rhombohedral Fe2O3 (space group R-3c, rhombohedral) / LDA (remark: not the ground state) / maximum site-projected spin moment: 0.466 Bohr magnetons; vs observed: Fe2O3 (hematite, R-3c): ordered moment 4.9 μB (for Fe, bulk)
cubic PbCr3Sn4O12 (space group Im-3, cubic) / PBE+U / maximum site-projected spin moment: 3.740 Bohr magnetons
CdI2-type VCl2 / LDA (VWN) (remark: not the ground state) / maximum site-projected spin moment: 2.562 Bohr magnetons
Fe2AlB2 (space group Cmmm) / PBE / maximum site-projected spin moment: 1.358 Bohr magnetons / Drude plasma energy ħω_p averaged over directions: 3.697 eV / (ρλ)_avg over directions: 14.89 10⁻¹⁶ Ω m²; vs observed: ordered moment 1 μB (orthorhombic AlFe2B2 type, powder, for Fe, magnetometry)
monoclinic LiFeS2O8 (space group C2/m, monoclinic) / PBEsol / maximum site-projected spin moment: 3.792 Bohr magnetons; vs observed: LiFeS2O8 (P21/c): ordered moment 4.33 μB (for Fe, 1.85 K, neutron powder diffraction)
trigonal Bi3MnO6 (space group P31c, trigonal) / r2SCAN / maximum site-projected spin moment: 3.810 Bohr magnetons
orthorhombic MnS (space group Cmc2_1, orthorhombic) / HSE03 / maximum site-projected spin moment: 4.317 Bohr magnetons; vs observed: MnS (α, Fm-3m): ordered moment 5 μB (for Mn, 4.2 K)
Ba2SnRuO6 (space group Fm-3m) / HSE06 / maximum site-projected spin moment: 1.139 Bohr magnetons